Simulation summary

ordered Hf0.75Zr0.25O2 (Amm2)
functional: PBEsol
calculated band gap: 4.3 eV

ordered Sn0.625Ge0.125Si0.25 (Cm)
functional: r²SCAN+D3(BJ)
mean density of states in a window of roughly ±0.2 eV centred on EF: 0.012 states/eV per atom

FeSb3 skutterudite
functional: MACE-MPA-0 (machine-learned potential)
V/N: 24 A^3/atom

Hf2NbO10Zr2 (R-3m)
functional: MACE-MPA-0 (machine-learned potential)
V/N: 11 A^3/atom

S (P3221)
functional: PBE+D3(BJ)
ρ: 2.283 g cm⁻³
mean nearest-neighbour distance: 2.088 Å
cell length c: 4.432 Å
minimum S–neighbor distance d_min: 2.088 Å
observed: S (α, orthorhombic, Fddd): density 2 g/cm³

MoS3SeW (Cm)
functional: GFN1-xTB (tight binding)
remark: doubtful: it relaxed to a cell whose proportions differ from the given one's by over 8%
hole eff. mass (directional harmonic avg.): 0.877 m_0

diamond-cubic Ge
functional: RPBE
V/N: 25 A^3/atom
observed: volume 22.63 Å³/atom (diffraction)

GeSi2 (C2/m)
functional: PBEsol
frequency of the lowest Γ-point optical mode (negative values denote imaginary frequencies): 96.77 cm-1

ordered Hf0.5Ti0.5N (Pmmn)
functional: r2SCAN
mean density of states in a window of roughly ±0.2 eV centred on EF: 0.316 states/eV per atom

sulvanite Cu3NbS4 (P-43m), +2% uniaxial strain along [001]
functional: HSEsol
calculated lowest direct band-gap energy E_dir: 3.114 eV

Bi2SSeTe, sheet
functional: PBEsol
remark: doubtful
E_vac − E_CBM: 4.7 eV

LiNa2S3 (Amm2), biaxially strained by -2% in the (001) plane
functional: PBE
hole eff. mass (directional harmonic avg.): 0.888 m_0